- C10H8N2S2 in P21/c, external pressure of 1.5 GPa: HSE06+D3 calculated E_g 3.54 eV
- Hf4TeSe3 in C2, -0.8% biaxial strain in the (010) plane: SCAN+rVV10 atomic volume 19.7 Å3/atom
- Eu2PBr in R-3m, [11-20] axis strained uniaxially by +1%: DFT-r2SCAN (remark: doubtful: the average over energy may be far from the value at the Fermi level itself, and can even change the other way) density of states N(E) averaged over approximately E_F ± 0.2 eV 1.896 states/eV per atom
- CsLiGeF6 in P312: PBEsol+D3 C33 59.75 GPa, C44 15.54 GPa, isotropic Poisson ratio (VRH) 0.331, longitudinal sound speed in the polycrystalline material 3.698 km/s, transverse sound velocity v_t of the polycrystalline aggregate 1.860 km/s, Debye temperature from elastic constants 246.1 K
- Mo4AgGeC2 in P-6m2: DFT-HSE06 density of states N(E) averaged over approximately E_F ± 0.2 eV 0.366 states/eV per atom, shear modulus (VRH average) 86.59 GPa, VRH Young's modulus 228.0 GPa, C11 345.7 GPa, C12 120.8 GPa, C13 159.1 GPa
- Sn3WTe2S2Se4 in Pm: DFT-HSE06 calculated E_g 0.00 eV
- Ge2SnSSe2 in Imm2: DFT-PBEsol (remark: doubtful: it relaxed to a cell whose proportions differ from the given one's by over 8%) softest optical mode frequency at q = 0 (negative if unstable) -114.6 cm^-1
- RePtS3Se in P3m1: DFT (LDA) net magnetization 0.11 μB/atom
- Ni5ZnAl2 in Cmmm: TASK R(589 nm) 64.60 %, real refractive index (589 nm) 2.197, optical constant k at λ = 589 nm 3.821, real refractive index (193 nm) 1.500, optical constant k at λ = 193 nm 1.867
- EuMg5Ga2 in Immm: DFT-PBEsol atomic volume 22.7 Å3/atom
- Ag2CuSiSe4 in I-42m: DFT-PBEsol (remark: without LO-TO splitting) highest-frequency Γ mode without LO–TO splitting 382 cm^-1
- Ti2W10Al3Cu in Fmm2, (001) biaxial strain, ε = +4.5%: r2SCAN+D3(BJ)-ATM density of states N(E) averaged over approximately E_F ± 0.4 eV 0.733 states/eV per atom, strain energy E_s 88.84 meV/atom, average in-plane normal stress (+ tensile, − compressive) 19.29 GPa
- VAg5 in P2/m, at 1.5 GPa: DFT-PBEsol atomic volume 16.3 Å3/atom
- HfZr2Ag in P4/mmm: DFT-HSE06 calculated E_g 0.00 eV
- orthorhombic CaZrO3 in Pnma, -0.8% uniaxial strain along [010]: DFT-PBEsol atomic volume 12.7 Å3/atom; vs experiment: unstrained CaZrO3 (Pnma): volume = 12.87 Å³/atom (diffraction)
- TiAuZn2 in P4/mmm: MACE-MPA-0 (machine-learned potential) bulk modulus B 118 GPa